{"compound": "monoclinic MgO₂Zn", "space_group": "Cm", "system": "biaxial ε∥ = -1%, (100) plane", "method": "DFT-r2SCAN", "calculated direct gap Eg,dir [eV]": 2.582, "observed": "MgO2Zn (alloy, P63mc): band gap 4.5 eV (film)"}
{"compound": "MgCdHF3", "space_group": "Cmcm", "system": "on the lattice of MgZnHF3", "method": "DFT-PBEsol", "calculated direct gap Eg,dir [eV]": 5.294}
{"compound": "orthorhombic GeS₂Sn", "space_group": "Pmn2₁", "method": "GW (G0W0 from PBE)", "calculated direct gap Eg,dir [eV]": 1.482}
{"compound": "monoclinic Ge₂N₄Si", "space_group": "P2₁/m", "method": "HSE06@PBE", "calculated direct gap Eg,dir [eV]": 4.488}
{"compound": "tetragonal InPS₄", "space_group": "I4̄", "system": "under uniaxial strain of -3% in the [001] direction", "method": "PBE0@PBE", "calculated direct gap Eg,dir [eV]": 4.239, "observed": "unstrained InPS4 (I-4): band gap 3.44 eV"}
{"compound": "zinc-blende ZnTe", "method": "GW (G0W0 from PBEsol)", "calculated direct gap Eg,dir [eV]": 1.907, "observed": "band gap 2.28 eV (cubic, 300 K, direct)"}
{"compound": "Janus SSeSn", "method": "DFT-HSE06", "calculated direct gap Eg,dir [eV]": 1.846}
{"compound": "trigonal C₆Si₅Sn", "space_group": "P3m1", "system": "at 5 GPa", "method": "HSE06@PBE", "calculated direct gap Eg,dir [eV]": 3.515}
{"compound": "tellurium-I", "system": "biaxial ε∥ = -2.25%, (0001) plane", "method": "r²SCAN+rVV10", "remark": "doubtful: the gap is so narrow that the bands may be crossed or inverted", "calculated direct gap Eg,dir [eV]": 0.105, "observed": "unstrained Te (P3121): band gap 0.33 eV"}
{"compound": "fluorite calcium difluoride", "system": "+1% (001) biaxial strain, out-of-plane dimension fixed", "method": "PW91", "calculated direct gap Eg,dir [eV]": 7.255, "observed": "unstrained CaF2 (Fm-3m): smallest direct gap 12.1 eV (far-UV reflectance)"}
{"compound": "trigonal CsInMo₂O₈", "space_group": "P3̄m1", "method": "HSE06@PBE", "calculated direct gap Eg,dir [eV]": 6.006}
{"compound": "orthorhombic InN₂Sc", "space_group": "Pna2₁", "system": "under uniaxial strain of +2.4% in the [100] direction", "method": "vdW-DF", "calculated direct gap Eg,dir [eV]": 2.392}
{"compound": "rhombohedral rubidium germanium triiodide", "system": "+3% (101̄0) biaxial strain, out-of-plane dimension fixed", "method": "HSEsol", "calculated direct gap Eg,dir [eV]": 0.920}
{"compound": "24R-SiC", "space_group": "R3m", "system": "+3.6% shear strain between [0001] and [1-100]", "method": "DFT (LDA)", "calculated direct gap Eg,dir [eV]": 2.650, "observed": "unstrained SiC (3C, F-43m): smallest direct gap 6.0 eV (298 K)"}
{"compound": "rhombohedral strontium titanium oxide", "space_group": "R3m", "method": "GW (G0W0 from PBE)", "calculated direct gap Eg,dir [eV]": 3.871, "observed": "SrTiO3 (cubic perovskite, Pm-3m): smallest direct gap 3.77 eV (single crystal, 300 K, spectroscopic ellipsometry)"}
{"compound": "monoclinic sodium metathioborate", "space_group": "P2₁/c", "method": "HSE06@PBE", "calculated direct gap Eg,dir [eV]": 3.162}
{"compound": "tetragonal CsHf₂InO₆", "space_group": "P4/mmm", "system": "at 6 GPa", "method": "DFT-PBE", "calculated direct gap Eg,dir [eV]": 0.557}
{"compound": "tetragonal scandium orthotantalate", "space_group": "P4̄m2", "system": "lattice parameters set to YTaO₄ values", "method": "HSEsol", "calculated direct gap Eg,dir [eV]": 4.074}
{"compound": "orthorhombic Ba₂O₆PbTi", "space_group": "Amm2", "system": "biaxial ε∥ = +1.5%, (001) plane", "method": "TPSS", "calculated direct gap Eg,dir [eV]": 1.140}
{"compound": "monoclinic Ga₄N₆ScY", "space_group": "Cm", "system": "biaxial ε∥ = -1.2%, (001) plane", "method": "GLLB-SC", "calculated direct gap Eg,dir [eV]": 4.463}
{"compound": "anti-CdCl2-type Cs2O", "space_group": "R-3m", "method": "DFT-PBE", "calculated direct gap Eg,dir [eV]": 1.496, "observed": "smallest direct gap 2.2 eV (powder, 4.2 K, optical absorption)"}
{"compound": "1T-hafnium(IV) sulfide", "space_group": "P3̄m1", "method": "r²SCAN+SOC", "calculated direct gap Eg,dir [eV]": 2.113}
{"compound": "orthorhombic CO₆Si₂", "space_group": "C222", "method": "MS2", "calculated direct gap Eg,dir [eV]": 6.543}
{"compound": "KNbO2S", "space_group": "P4mm", "system": "+4.5% biaxial strain in the (001) plane", "method": "GW (G0W0 from PBE)", "calculated direct gap Eg,dir [eV]": 3.300}